r2SCAN run on Sc₃Cu₂Al (P4/mmm) finished: average DOS within approximately ±0.4 eV of the Fermi level = 0.628 states/eV per atom
LDA run on tetragonal BaWO₄, input structure in space group I41/a finished: volume = 15.9 Å3/atom
rev-vdW-DF2 run on HfSeH₂ (R3̄m), -3% biaxial (0001) strain at constant perpendicular cell length finished: theoretical smallest direct gap = 0.904 eV
HSE06 run on ordered ZnS₀.₂₅Se₀.₇₅ (I4̄2m) finished: theoretical electronic band gap = 2.62 eV
PBEsol run on MgO, +0.5% [111] uniaxial strain (remark: without LO-TO splitting) finished: highest Γ-point phonon frequency = 383 cm-1; vs experiment: unstrained MgO (rocksalt, Fm-3m): highest zone-centre phonon = 401 cm⁻¹ (powder, IR absorption)
r2SCAN+D3(BJ) run on V₂MoS₅Te (P3m1) finished: volume = 18.7 Å3/atom
r2SCAN run on Mg₄LaY (F4̄3m), (110) plane strained biaxially by -1.5% finished: softest optical mode frequency at q = 0 (negative if unstable) = 74.68 cm-1
rigid-ion Morse (force field) run on NiSnO₃ (R3̄), -2.25% [112̄0] uniaxial strain (remark: without LO-TO splitting) finished: highest Γ-point phonon frequency = 767 cm-1
r2SCAN run on ZrTi2Si2 (P4/mbm) finished: formation energy from the elements = -0.79 eV per atom
HSE03 run on Ti3Cu2 (I4/mmm), at 8 GPa finished: theoretical electronic band gap = 0.00 eV
r2SCAN run on MgSiO₃ post-perovskite (Cmcm), ε = +2% along [010], all other strain components zero finished: low-frequency dielectric constant = 15.4; vs experiment: unstrained MgSiO3 (enstatite, Pbca): static permittivity = 8.23 (natural mineral)
PET-MAD-S 1.6+D3(BJ) (machine-learned potential) run on NaClF2 (P63/mmc) finished: formation energy from the elements = -1.77 eV per atom
SCAN+rVV10 run on KHClI (Pm), pressure: 4 GPa finished: volume = 24.5 Å3/atom
r2SCAN run on Ti₄Zn₃ (P6/mmm) finished: formation energy from the elements = -0.20 eV per atom
PBEsol run on MgHf₃O₄ (Pm3̄m) (remark: without LO-TO splitting) finished: highest Γ-point phonon frequency = 382 cm-1
HSE06 run on W₅Mo₄ (I4/mmm) finished: volume = 15.6 Å3/atom
r2SCAN+SOC run on In₃Ga₂AlSb₆ (P3m1) (remark: doubtful: it includes the strain energy of another functional's geometry) finished: formation energy from the elements = -0.21 eV per atom
HSE06 run on MgZnCdBeSe₄ (I4̄) finished: theoretical electronic band gap = 2.84 eV
HSEsol run on ZrSHCl (R3m) finished: theoretical electronic band gap = 2.93 eV
TPSSh run on PtS (P4₂/m) finished: theoretical smallest direct gap = 1.072 eV; vs experiment: PtS (P42/mmc): band gap = 0.64 eV (thermal gap)
PBEsol run on TaZr₂ (I4/mmm) finished: average DOS within approximately ±0.2 eV of the Fermi level = 1.589 states/eV per atom, direction-averaged ω_p = 5.818 eV, in-plane Drude plasma frequency = 5.490 eV, intraband plasma frequency ω_p (E ∥ c) = 6.425 eV, direction-averaged resistivity scaling figure of merit (ρ_0λ) = 6.528 10⁻¹⁶ Ω m², ab-plane ρ × λ = 7.269 10⁻¹⁶ Ω m²
MACE-MPA-0 (machine-learned potential) run on InBiTa₂O₈ (P1̄), +1.6% biaxial (001) strain at constant perpendicular cell length finished: strain energy E_s = 5.357 meV/atom, mean in-plane stress (negative in compression) = 3.836 GPa
PET-MAD-S 1.6 (machine-learned potential) run on Fr₂PI₅ (I4mm) finished: bulk modulus K = 11 GPa
r2SCAN+rVV10 run on ScCoAgZn (Imm2) finished: total magnetic moment per atom = 0.28 μB per atom
HSE06 run on PdPtAuCu₂ (Cm), pressure: 5 GPa finished: volume = 14.0 Å3/atom
HSE06 run on CaMgBi (I4/mmm) (remark: without LO-TO splitting) finished: highest Γ-point phonon frequency = 233 cm-1
AM05 run on CuPt (P4/nmm) (remark: doubtful: it includes the strain energy of another functional's geometry) finished: formation energy from the elements = -0.08 eV per atom
r2SCAN+D3(BJ)-ATM run on pyrochlore Lu₂Sn₂O₇ finished: volume = 12.3 Å3/atom
HISS run on MgPb₃Sn₂Se₆ (P3m1) finished: electron effective mass = 0.22 m_e
vdW-DF3-opt2 run on TaPO5 (P4/nmm) finished: theoretical smallest direct gap = 4.147 eV
HSE06 run on CuCdAlS₃ (Cm), (001) plane strained biaxially by -2% finished: distance from cadmium to the furthest atom in its first coordination sphere = 2.577 angstrom, out-of-plane strain normal to (001) = 2.184 %
r2SCAN run on NiRh2Zn3 (P4/mmm) finished: volume = 12.7 Å3/atom